Simulation summary

Compound	Space group	System	Theory	Remark	Result	measured
monoclinic GaAlO3	C2/m	+5.4% shear strain between [001] and [010]	HSE06@PBE	-	calculated band gap 5.1 eV	GaAlO3 (alloy, R-3c): band gap 6.45 eV (film, XPS energy-loss onset)
WMo2	P-3m1	+2.4% uniaxial strain along [0001], other dimensions held	DFT (PBEsol)	without LO-TO splitting	highest zone-center phonon 233 cm-1	-
Hf6CN3	Pm	-0.75% biaxial strain in the (100) plane	r2SCAN meta-GGA	-	density of states within about 0.2 eV of the Fermi level 0.376 states/eV per atom; mean in-plane stress, positive in tension -3.978 GPa	-
GePd$_4$Si	C2/m, No. 12	-	PET-OMat-S (machine-learned potential)	doubtful; without LO-TO splitting	highest zone-center phonon 326 cm-1	-